According to DFT (r2SCAN), InMgLiO₃ (#44) has an average volume per atom of 10.2 Å³ per atom.
At the DFT-PBEsol level, WCa₂S₅ (#5) shows an average volume per atom of 25.5 Å³ per atom.
At the DFT-PBEsol level, MnTi₇Ge₄ (#12) shows an average volume per atom of 15.1 Å³ per atom.
At the hybrid DFT (HSE06) level, CdBeGeS₄ (#82) shows an average volume per atom of 21.0 Å³ per atom.
According to rMS-RPBEl, Cs₃TeO₄F (#215) (+3% (111) biaxial strain) has an average volume per atom of 30.8 Å³ per atom.
At the OFR2 level, FeCoNi2 (P4/mmm) (+1% biaxial strain in the (001) plane) shows an average volume per atom of 10.7 Å³ per atom.
At the DFT-PBEsol level, Cu2CdGeTe4 (I-42m) shows an average volume per atom of 28.0 Å³ per atom.
At the MS1 level, Pd₂Si (#225) shows an average volume per atom of 15.1 Å³ per atom. Experiment gives Pd2Si (P-62m) a volume of 13.94 Å³/atom (diffraction).